DFT results

M'-YTaO4 in P2/c | DFT-HSE06 | calculated band gap 5.69 eV [experimental value: optical gap 5.1 eV (at an unstated temperature, from absorption and luminescence, on a powder)]
Hf2NI2 in P-3c1 | DFT-HSE06 | calculated band gap 0.00 eV